| Crystal | Space group | System | observed | Method | Remark | Result |
|---|---|---|---|---|---|---|
| Mg2 Pd1 Zn1(110) surface | P4/mmm | 4.5 Å film | - | PBE | - | calculated band gap 0.00 eV |
| Al2 N3 Y1(110) surface | Cmc2_1 | 5.0 Å film | - | PBEsol | - | electron affinity 1.75 eV |
| Al10 As2 P3 Sb5 | Pm | - | - | PBE | doubtful | mean electron mass 0.26 electron masses |
| Na3 Pb2 | C2/m | - | - | PBEsol | doubtful | density of states within about 0.2 eV of the Fermi level 0.286 states/eV per atom |
| Ga2 S1 Se1 | P3m1 | - | - | r2SCAN+D3(BJ) | - | lattice constant a 3.667 Å; lattice constant c 15.74 Å; density 4.539 g/cm³; mean distance to the nearest neighbour 2.392 Å; mean spacing of the layers 7.869 Å |
| antifluorite K2PtCl6(110) surface | Fm-3m | 13.7 Å film | - | PBEsol | - | surface energy 0.11 J/m² |
| eta-AuSn4(001) surface | Ccce | 13.3 Å film | - | MACE-MPA-0 (machine-learned potential) | - | surface energy 0.38 J/m² |
| pyrite-type PtP2 | Pa-3 | (001) surface, 11.4 Å film | - | PBE | doubtful: it includes the strain energy of another functional's geometry | surface energy 1.45 J/m² |
| WZ InP(10-10) surface | - | 14.6 Å film | InP (F-43m): surface energy 0.86 J/m² (single crystal, (110) face, indentation bend fracture) | PBEsol | doubtful: it includes the strain energy of another functional's geometry | surface energy 0.59 J/m² |
| Ga2 In1 N3(100) surface | Cmc2_1 | 14.9 Å film | - | WC | doubtful: it includes the strain energy of another functional's geometry | surface energy 1.81 J/m² |
| Ga2 K1 Na1 Te4 | I422 | - | - | PBEsol | - | hole mass (harmonic mean over directions) 0.501 m_e; shear modulus (Hill average) 12.87 GPa; Young's modulus (Hill average) 32.51 GPa; elastic constant C11 34.60 GPa; elastic constant C12 18.29 GPa; elastic constant C13 9.38 GPa |
| S3 Se1 Sn2 | Cm | nanosheet, 1 layer | - | PET-OMAD-S+D3(BJ) (machine-learned potential) | - | cleavage energy 0.51 J/m² |
| layered LiNbO2 | - | - | - | HSE03 | - | calculated widest gap near the Fermi level 2.194 eV; calculated gap between filled and empty levels 2.194 eV |
| WMoN2 | P3m1 | - | - | r2SCAN | - | density of states within about 0.4 eV of the Fermi level 0.352 states/eV per atom |
| Ru(10-10) surface | - | 9.3 Å film | work function 4.6 eV (single crystal, (10-10) face, recommended from several methods) | PBE | - | work function 4.77 eV |
| Co1 Cu1 | P-6m2 | - | - | PBEsol | without LO-TO splitting | top optical phonon 286 cm⁻¹ |
| Al5GaN6 | P31m | (10-10) surface, 14.1 Å film | - | PBEsol+D3 | - | calculated band gap 2.99 eV |
| F6 K2 Ti1 | P-3m1 | neutral F vacancy defect, 27-atom cell, from the pure elements | - | r2SCAN | doubtful: it includes the strain energy of another functional's geometry | defect formation energy 5.43 eV |
| C1 Hf1 N1 Nb1 | P4/mmm | - | - | r2SCAN | - | density of states within about 0.4 eV of the Fermi level 0.342 states/eV per atom |
| Be3 O4 Zn1(010) surface | Amm2 | 17.0 Å film | - | PBE+D3 | doubtful: it includes the strain energy of another functional's geometry | surface energy 1.64 J/m² |
| willemite-II Si3N4 | - | Al on the Si site, 16.7% Al | - | WC | - | net spin moment of the cell 1 μB; largest spin moment on one atom 0.161 μB |
| Mo1 Rb4 S4 | P-43m | - | - | PBE | - | net moment 0.22 μB per atom |
| GeSiO4 | C2221 | - | - | PBE | - | lattice constant a 7.179 Å; lattice constant b 7.186 Å; lattice constant c 7.119 Å; density 2.979 g/cm³; mean distance to the nearest neighbour 1.655 Å; mean distance from Ge to its 4 nearest neighbours 1.756 Å |
| Ga1 In3 Se3 Te1 | P3m1 | neutral Ga self-interstitial, 32-atom cell, from the pure elements | - | r2SCAN+D4 | doubtful | defect formation energy 1.51 eV |
| Mo1 Se2 Te2 W1 | Cm | nanosheet, 2 layers | - | HSE06@PBE | - | calculated smallest direct gap 1.544 eV |
| Cd1 Ge1 N2(11-20) surface | P3m1 | 4.9 Å film | - | PBEsol | - | electron affinity 5.07 eV |
| Al2 As1 P1 | R3m | - | - | PET-OMAD-S (machine-learned potential) | without LO-TO splitting | top optical phonon 437 cm⁻¹ |
| Ag2 Al5 | R-3m | Cd on the Al site (site 1 of 3), 5% Cd | - | PBE | doubtful | density of states within about 0.4 eV of the Fermi level 0.325 states/eV per atom |
| Nb1 O10 Ta2 V1 | Pm | - | - | PBEsol | - | energy of formation -2.64 eV per atom |
| In5GaPSb2As3 | Cm | - | - | WC | - | calculated band gap 0.00 eV |
| Ag1 Al1 Te2 | I-42d | - | volume 29.31 Å³/atom (diffraction) | LDA | - | volume 29.0 Å³ per atom |
| Al2 O4 Zn1 | I4_1/amd | - | - | PW91 | - | calculated widest gap near the Fermi level 4.086 eV; calculated gap between filled and empty levels 4.086 eV |